Calculated properties

| compound | space group | observed | method | result |
|---|---|---|---|---|
| Ir3 Rh1 Y2 | R-3m | - | DFT-r2SCAN | mean interband ε2 from 800 to 2500 nm 61 |
| HfPd3Pt4 | Immm | - | DFT-r2SCAN | states at the Fermi level 0.60 per eV per atom |
| Se1 Sn3 Zr5 | P63/mcm | - | DFT-r2SCAN | electrons per atom (filled shells, Zr 4d) 3.1; band centre from the Fermi level (filled shells, Zr 4d) -2.12 eV; electrons per atom (filled shells, Sn 5s) 1.3; band centre from the Fermi level (filled shells, Sn 5s) -8.01 eV; electrons per atom (filled shells, Sn 5p) 3.0; band centre from the Fermi level (filled shells, Sn 5p) -2.77 eV |
| HfO2 | Pmn21 | - | DFT-r2SCAN | hole mass (along c) 1.9 m_e; hole mass (along a) 2.6 m_e; hole mass (along b) 13 m_e |
| F4 O5 Sr3 Ti2 | I4/mmm | band gap 3.51 eV (powder, 295 K, diffuse reflectance) | GW (G0W0 from r²SCAN) | computed least direct gap 4.24 eV; quasiparticle weight at valence top 0.73; quasiparticle weight at conduction bottom 0.75; computed band gap with spin-orbit coupling 3.52 eV; computed least direct gap with spin-orbit coupling 4.22 eV |
| Ca5 Mn8 O13 | R3m | - | r²SCAN+U | mean Bader charge (Ca) 1.51 e; mean Bader charge (Mn) 1.48 e; mean Bader charge (O) -1.49 e |
| CsFeI4 | Ccce | - | r²SCAN+U+rVV10 | energy of formation -0.77 eV/atom |
| Rh2 Te2 Y7 | Imm2 | - | DFT-r2SCAN | wavelength (dip in reflectance) 530 nm; reflectance (dip in reflectance) 36 % |
| N1 Ti2 Zn1 | Cmcm | - | DFT-r2SCAN | shear modulus 111 GPa; Young's modulus 272 GPa; Poisson ratio 0.22; density 5.78 g/cm³; hydrostatic bulk modulus 163 GPa; universal anisotropy index 0.15 |
| Ca2 Cu3 Ga1 Ge4 | P-4m2 | - | DFT-r2SCAN | interband ε2 (3 eV) 17; interband ε2 (5 eV) 7.6 |
| AuSnSe2 | R-3m | - | r²SCAN+rVV10 | states at the Fermi level per eV per atom of its element (Au 5d) 0.097; states at the Fermi level per eV per atom of its element (Sn 5s) 0.50; states at the Fermi level per eV per atom of its element (Sn 5p) 0.025; states at the Fermi level per eV per atom of its element (Se 4p) 0.51 |
| Cu1 Ge1 La3 S7 | P63 | - | DFT-r2SCAN | hole mass (in the ab plane) 1.8 m_e; hole mass (along c) 7.5 m_e |